Computed values

r²SCAN gives TiHfPb$_2$O$_6$ (space group R3m) a ΔE$_f$ of -2.71 eV/atom.
PBEsol gives LaScB2Te6 (space group R-3) (remark: doubtful) a m$_e$* of 0.67 m0.
vdW-DF2 gives lead metasilicate (PbSiO$_3$) (space group Pm-3m) an isotropic Poisson ratio (VRH) of 0.259, a longitudinal acoustic velocity (polycrystalline average) of 6.147 km/s, a v$_t$ (polycrystal) of 3.505 km/s and a θ$_D$ from elastic constants of 517.1 K.
PBE predicts that GeWO$_5$ (space group Pmma) (+1.5% uniaxial strain along [100], other dimensions held) has an average nearest-neighbor distance ⟨d$_{NN}$⟩ of 1.903 Å, a minimum first-shell distance around Ge of 1.865 Å and a longest Ge bond length in the first coordination shell of 2.012 Å.
LAK gives Ni$_2$KSe$_2$ (space group I4/mmm) (+1.6% biaxial strain in the (001) plane) a calculated bandgap of 0.00 eV. When unstrained Ni2KSe2 (I4/mmm) is measured, the band gap is 0 eV (metallic, no gap).
PBEsol predicts that YGa$_5$N$_6$ (space group Cm) has a harmonic mean of the directional hole effective masses of 1.408 m0.
r²SCAN gives TiHfNi$_2$O$_6$ (space group R3) (+1.6% biaxial strain in the (0001) plane, other dimensions held) a largest atomic spin magnetic moment of 1.671 Bohr magnetons.
PBE predicts that Mn$_4$Nb$_5$P$_4$ (space group I4/m) has a unit-cell edge length a of 9.927 Å and a unit cell dimension c of 3.582 Å.
GFN1-xTB (tight binding) predicts that silicon carbide (SiC) (space group R-3m) (-1.6% uniaxial strain along [11-20]) has a V/N of 11.5 Å³/atom. As measured, unstrained SiC (51-layer polytype, R3m) has a volume of 10.34 Å³/atom (diffraction).
PBE gives Ce2Sb (space group I4/mmm) a DOS within ~0.2 eV of E$_F$ of 3.781 states/eV per atom, a spin polarisation of the electronic states near the Fermi level of 54.77 % and a largest atomic spin magnetic moment of 0.912 Bohr magnetons.
MACE-MPA-0 (machine-learned potential) gives CoAl$_2$ (space group P4/mmm) a ΔE$_f$ of -0.43 eV/atom.
vdW-DF-C09 gives PtHfS$_4$ (space group P2/m) (+1% biaxial strain in the (100) plane) a V/N of 19.8 Å³/atom.
r2SCAN+D3(BJ) gives MoWS$_2$Se$_2$ (space group P-6m2) a ΔE$_f$ of -0.83 eV/atom.
HSE06@PBE gives tin dioxide (SnO$_2$) (space group Fd-3m) a calculated bandgap of 3.28 eV. Measurements on SnO2 (phase not stated) find a band gap of 3.5 eV (before swift heavy ion irradiation).
PBEsol predicts that MoHfSi (space group Pnma) has a unit-cell edge length a of 6.909 Å, a b lattice parameter of 3.461 Å, a unit cell dimension c of 8.140 Å, a mass density of 10.32 g/cm3, an average nearest-neighbor distance ⟨d$_{NN}$⟩ of 2.569 Å and a minimum first-shell distance around Si of 2.497 Å.
PBEsol predicts that ZrSi7C8 (space group P3m1) has a ΔE$_f$ of -0.16 eV/atom.